## Ba5Sn2Te2 [Cmce]
r2SCAN+rVV10 results
volume: 41.0 Å³ per atom

## orthorhombic Ba2Cu3As4 [Ibam]
r2SCAN results
volume: 22.2 Å³ per atom

## monoclinic CaLa4Ru2 [P21/m]
r2SCAN results
volume: 31.8 Å³ per atom

## Sr2Pd3InSn4 [P-4m2]
r2SCAN results
volume: 24.2 Å³ per atom

## PbYbBr4 [P2/m]
r2SCAN+rVV10 results
volume: 33.3 Å³ per atom

## rhombohedral Ra3Ta2O8 [R-3m]
r2SCAN results
volume: 18.6 Å³ per atom

## orthorhombic Ca6Mg5Al [Immm]
r2SCAN results
volume: 30.2 Å³ per atom

## cubic NbCo4Ru [F-43m]
r2SCAN results
volume: 12.3 Å³ per atom

## triclinic Mg2Ag6Ga3 [P-1]
r2SCAN results
volume: 17.6 Å³ per atom

## monoclinic Au4Sn2Bi3 [C2/m]
r2SCAN+rVV10 results
volume: 24.7 Å³ per atom

## monoclinic C10H6N2O4S2 [P21/c]
r2SCAN+rVV10 results
volume: 11.0 Å³ per atom
experimental value: volume = 11.78 Å³/atom (293 K, diffraction)

## Pd5Ge [C2/m]
r2SCAN results
volume: 14.9 Å³ per atom

## La2RuRh3P4 [P-4m2]
r2SCAN results
volume: 16.9 Å³ per atom

## orthorhombic Ti3Nb2In3 [Immm]
r2SCAN results
volume: 19.0 Å³ per atom

## tetragonal Y2Ir4CuGe3 [P-4m2]
r2SCAN results
volume: 17.4 Å³ per atom

## monoclinic Ba6BiS2I3 [C2/m]
r2SCAN+rVV10 results
volume: 39.4 Å³ per atom